DFT results

| formula | space group | case | experimental value | functional | remark | magnetization M [μB/atom] |
|---|---|---|---|---|---|---|
| Re2CoGa | F-43m | on the lattice of Mn2CoGa | - | PBEsol | - | 0.35 |
| Y-Ti-Al compound Y4TiAl5 | No. 123 | - | - | r2SCAN+rVV10 | - | 0.10 |
| Ce3Ni2O6 | I4/mmm | - | - | PBEsol | - | 0.14 |
| Mo-Pt-Co compound MoPt2Co | No. 123 | - | - | TPSS | - | 0.58 |
| HgMnSe2 | R3m | - | - | r2SCAN | not the ground state | 1.25 |
| NbMoSeTe3 | No. 156 | (0001)-plane biaxial strain: -1.5% | - | N12-SX | - | 0.08 |
| Mn-Co-Sn compound Mn3CoSn8 | No. 89 | - | - | optB86b-vdW | - | 0.17 |
| YMnRuSi2 (yttrium manganese ruthenium silicide) | No. 119 | - | - | PBEsol+SOC | - | 0.53 |
| CoNi5 | Cmmm | on the lattice of CoCu5 | - | vdW-DF-cx | - | 0.83 |
| L12 FePd3 | - | - | saturation moment per atom 1.147 μB (experimental moment per unit cell) | PBEsol | - | 1.08 |
| LiFeO3 | R-3 | - | - | LDA+U | - | 0.00 |
| ZrSc2Fe3Pt6 | C2/m | - | - | r2SCAN+rVV10 | - | 0.64 |
| Cu3Co4Ge2 (copper cobalt germanide) | No. 164 | - | - | PBEsol | - | 0.20 |
| MnPbSeTe | No. 99 | - | - | HISS | not the ground state | 1.25 |
| Zr2VC2N | I4/mmm | on the lattice of Zr2TaC2N | - | PBEsol | - | 0.04 |
| Fe-Al compound Fe2Al3 | No. 139 | - | - | r2SCAN | - | 0.05 |
| kutnohorite CaMnC2O6 | - | - | - | r2SCAN+rVV10 | - | 0.50 |
| Sc-Fe-Rh compound Sc3FeRh2 | No. 123 | - | - | optB88-vdW | - | 0.00 |
| Mn3PtN | P-4m2 | - | - | HSE06 | - | 0.00 |
| MnTe (manganese telluride) | No. 36 | - | - | GAM | - | 0.00 |
| Ag2RuBr6 (silver ruthenium bromide) | No. 225 | - | - | PBEsol+SOC | not the ground state | 0.21 |
| BaSrNi2O6 (barium strontium nickel oxide) | No. 225 | - | - | HSE12s | doubtful | 0.00 |
| Fr2MoAgCl6 | Fm-3m | - | - | r2SCAN | - | 0.30 |
| TiAs (titanium arsenide) | No. 187 | (0001)-plane biaxial strain: -1% | - | PBEsol | - | 0.36 |